Calculated properties

At the PET-MAD-S 1.6 (machine-learned potential) level, FrPtF6 (space group R-3m) (remark: doubtful: it relaxed to a cell whose proportions differ from the given one's by over 8%; without LO-TO splitting) shows a highest Γ-point phonon frequency of 629 cm^-1. According to revTPSS, orthorhombic OsB2 (space group Pmmn) (3 GPa) has a calculated E_gap of 0.00 eV. Measurements on OsB2 (orthorhombic, Pmmn) at ambient pressure find a band gap of 0 eV (metallic, no gap). According to rev-vdW-DF2, trigonal Se (space group P3_121) (ε_biax = -1% in the (10-10) plane) has a calculated E_gap of 0.53 eV. When unstrained Se (hexagonal, P3121) is measured, the band gap is 1.74 eV (300 K, direct). According to r²SCAN+D3(BJ)-ATM, K2ZrF6 (space group P-31m) has an atomic volume of 17.9 Å3/atom. Measurements on K2ZrF6 (Cmcm) find a volume of 14.46 Å³/atom (diffraction). At the r²SCAN+D3(BJ) level, Sr2AsPS6 (space group R3) shows a formation energy from the elements of -1.19 eV per atom. According to DFT-LDA, CdZnGeS4 (space group I-4) has an effective mass of electrons of 0.20 m_e. According to HSE06+D3(BJ), Hf4AsPTe4 (space group C2/m) has a formation energy from the elements of -1.16 eV per atom. According to DD-r²SCANH, MgGa2SiAs4 (space group I-42m) has a calculated lowest direct bandgap of 1.631 eV. At the GW (G0W0@HSE06) level, La2Br4ICl (space group Amm2) shows a calculated E_gap of 4.45 eV. At the revM11 level, α-V2O5 (shear strain of +2.25% between the [010] and [100] directions) shows a calculated lowest direct bandgap of 9.565 eV. In the lab, unstrained V2O5 (Pmmn) shows a smallest direct gap of 2.3 eV (powder, diffuse reflectance). At the r2SCAN meta-GGA level, ordered Mg0.6Zn0.2Cd0.2 (space group Imm2) (2 GPa) shows an atomic volume of 20.0 Å3/atom. At the DFT-LDA level, MgCu4In (space group F-43m) shows a mean density of states in a window of roughly ±0.2 eV centred on E_F of 0.448 states/eV per atom.